Computed values

Task: estimate the DFT-PBEsol result for S4SeZn5 [R3m].
Answer: calculated smallest direct gap 1.555 eV

Task: estimate the MACE-MPA-0 (machine-learned potential) result for AlInN2 [Pmn2_1] (under an applied pressure of 4.5 GPa).
Answer: atomic volume 13 Å³/atom

Q: What does DFT-PBEsol give for Ag3Zn3Sn2 [Pm] (+0.5% biaxial strain in the (010) plane)?
A: The density of states N(E) averaged over approximately E_F ± 0.2 eV is 0.290 states/eV per atom, the ΔE vs. the undeformed cell is 0.148 meV atom⁻¹ and the average in-plane stress (σ_xx + σ_yy)/2 (tensile > 0) is 0.454 GPa.

Task: estimate the DFT-PBE result for As2BaPd2 [C2/m] (cell parameters taken from BaNi2As2).
Answer: average nearest-neighbor distance 2.675 Å and mean Pd-site bond distance (CN = 4) 2.516 Å

Q: What does GFN1-xTB (tight binding) give for SiSn [F-43m] (+2% uniaxial strain along [111]) (remark: without LO-TO splitting)?
A: The highest Γ-point phonon frequency is 357 cm-1.

Q: What does DFT-PBEsol give for Cd3Mg3SeTe5 [P3m1] (+1.2% (10-10) biaxial strain)?
A: The effective mass of electrons is 0.12 m₀.

Q: What does DFT-PBEsol give for RhTe2 [Pnnm] (uniaxial strain ε = +1% along [010])?
A: The ΔE vs. the undeformed cell is 0.830 meV atom⁻¹ and the uniaxial stress (tension positive) is 1.236 GPa.

Q: What does MS2 give for AlF4K [Cmmm] (remark: doubtful: it includes the strain energy of another functional's geometry)?
A: The formation energy per atom is -3.2 eV per atom.

Q: What does DFT-r2SCAN give for Ge4SiSn3 [P3m1] (-1.5% (11-20) biaxial strain)?
A: The average in-plane stress (σ_xx + σ_yy)/2 (tensile > 0) is -1.545 GPa.

Q: What does PBE+D3(BJ) give for Bi3SbSeTe5 [Pm] (uniaxial strain ε = -0.8% along [100]) (remark: doubtful: the gap is so narrow that the bands may be inverted)?
A: The effective mass of electrons is 0.13 m₀.

Task: estimate the MACE-MPA-0 (machine-learned potential) result for NbO2 [Pbca] (+2% biaxial strain in the (001) plane).
Answer: ΔE vs. the undeformed cell 8.581 meV atom⁻¹ and average in-plane stress (σ_xx + σ_yy)/2 (tensile > 0) 6.145 GPa

Task: estimate the PET-OMat-S (machine-learned potential) result for AlNi2SbTi2 [R3m].
Answer: elastic modulus C44 75.05 GPa

Q: What does DFT (LDA) give for W2MoReS8 [P3m1]?
A: The density of states N(E) averaged over approximately E_F ± 0.4 eV is 0.244 states/eV per atom.

Q: What does PET-OMat-S (machine-learned potential) give for GeSi2O6 [C2] (-1.2% uniaxial strain along [100])?
A: The ΔE vs. the undeformed cell is 0.411 meV atom⁻¹ and the uniaxial stress (tension positive) is -0.818 GPa.

Q: What does DFT-PBEsol give for CuNaTe2Zn [P-4m2]?
A: The formation energy per atom is -0.2 eV per atom.

Task: estimate the DFT (LDA) result for Bi2Cu [I4/mmm].
Answer: calculated energy band gap 0.0 eV

Q: What does HSE06@PBE give for GaBiO3 [R-3c]?
A: The calculated energy band gap is 3.6 eV.

Task: estimate the MS2 result for Ta2Nb3N5 [R-3m] (at 20 GPa).
Answer: atomic volume 10 Å³/atom

Q: What does DFT-PBE give for IrNi3Si8 [R-3m]?
A: The unit-cell parameter a is 3.909 Å, the length of lattice vector c is 38.12 Å, the ρ_calc is 5.856 g/cm^3, the average nearest-neighbor distance is 2.365 Å, the distance from iridium to the closest atom in its first coordination shell is 2.432 Å and the longest center-to-vertex distance in the Ir coordination polyhedron is 2.472 Å.

Task: estimate the rev-vdW-DF2 result for B2NP [P-6m2].
Answer: calculated energy band gap 0.4 eV

Task: estimate the MACE-MPA-0 (machine-learned potential) result for GaPV [P-62m] (remark: without LO-TO splitting).
Answer: highest Γ-point phonon frequency 402 cm-1

Q: What does PET-OMat-S (machine-learned potential) give for AgRu3 [Pm-3m]?
A: The atomic volume is 15 Å³/atom.

Q: What does DFT (LDA) give for NPr [Fm-3m]?
A: The calculated energy band gap is 0.0 eV.
Measurements on it find a smallest direct gap of 1.03 eV (optical absorption edge).

Task: estimate the PET-MAD-S 1.6 (machine-learned potential) result for AgCdInSb2 [Cmc2_1] (remark: doubtful: it relaxed to a cell whose proportions differ from the given one's by over 8%).
Answer: formation energy per atom 0.0 eV per atom

Q: What does rev-vdW-DF2 give for SnTe4Ti [P-3m1] (under an applied pressure of 4.5 GPa)?
A: The atomic volume is 27 Å³/atom.

Task: estimate the DFT-PBEsol result for TaWCo4 [F-43m].
Answer: total magnetic moment per atom 0.2 μB per atom

Q: What does DFT-PBE give for V6SiGe [P-6m2]?
A: The calculated energy band gap is 0.0 eV.

Task: estimate the EAM (force field) result for L11 CoPt [R-3m].
Answer: bulk modulus K 234 GPa

Task: estimate the MACE-MPA-0 (machine-learned potential) result for Nb [Im-3m].
Answer: elastic modulus C11 233.3 GPa, elastic modulus C12 120.1 GPa and elastic modulus C44 -16.70 GPa
In experiments on it, the C11 is 246.5 GPa (bcc, single crystal, 300 K), the C12 is 134.5 GPa (bcc) and the C44 is 28 GPa (bcc, single crystal, ultrasonic).

Task: estimate the PBE+D3(BJ) result for HfS8Ta2Zr [P2/m] (uniaxial strain ε = -2% along [010]).
Answer: density of states N(E) averaged over approximately E_F ± 0.4 eV 0.332 states/eV per atom, ΔE vs. the undeformed cell 4.044 meV atom⁻¹ and uniaxial stress (tension positive) -3.320 GPa

Task: estimate the DFT-PBEsol result for CHfMoN [P3m1] (+3% (0001) biaxial strain, out-of-plane dimension fixed).
Answer: density of states N(E) averaged over approximately E_F ± 0.2 eV 0.452 states/eV per atom, average Fermi velocity 3.737 10⁵ m/s, ΔE vs. the undeformed cell 40.94 meV atom⁻¹ and average in-plane stress (σ_xx + σ_yy)/2 (tensile > 0) 19.07 GPa

Task: estimate the DFT-HSE06 result for half-Heusler PdSnZr (-1.5% (111) biaxial strain).
Answer: calculated energy band gap 0.6 eV